formula & symmetry & method & volume [Å³/atom] & measured \\
\hline
WSeTe & P$\bar{6}$m2 & r2SCAN+rVV10 & 23 & - \\
P$_{2}$O$_{3}$ & Fd$\bar{3}$m & MACE-MPA-0+D3(BJ) (machine-learned potential) & 20 & P2O3 (P21/m): volume 16.60 Å³/atom (diffraction) \\